Benchmark for Zr2Ir (I4/mcm)

Debye temperature
- calculated, r2SCAN: 224 K
- expt.: 209 K (tetragonal CuAl2 type, calorimetric, low-temperature specific heat)

Band gap
- calculated, WC: 0.00 eV
- calculated, PBE: 0.00 eV
- calculated, AM05: 0.00 eV
- calculated, LDA: 0.00 eV
- calculated, GAM: 0.00 eV
- calculated, r2SCAN+SOC: 0.00 eV
- calculated, rev-vdW-DF2: 0.00 eV
- calculated, LDA (VWN): 0.00 eV
- calculated, PBEsol: 0.00 eV
- calculated, TPSS: 0.00 eV
- calculated, HSE06: 0.00 eV
- calculated, optB88-vdW: 0.00 eV
- calculated, vdW-DF2: 0.00 eV
- calculated, r2SCAN: 0.00 eV
- expt.: 0 eV (a metal, no gap)

Lattice constant c
- calculated, PBEsol: 5.65 Å
- calculated, r2SCAN: 5.786 Å
- expt.: 5.62 Å (C16)

Superconducting temperature
- calculated, PBEsol+SOC, by McMillan's formula: 13 K
- calculated, PBEsol+SOC, by Allen and Dynes formula: 15 K
- calculated, PBEsol+SOC: 14 K
- expt.: 7.3 K

Lattice constant a
- calculated, r2SCAN: 6.504 Å
- calculated, PBEsol: 6.463 Å
- expt.: 6.51 Å (C16)
- expt.: 6.512 Å

Electron-phonon coupling
- calculated, PBEsol+SOC: 1.64
- expt.: 0.83 (tetragonal CuAl2 type, by McMillan's formula, specific heat and Tc)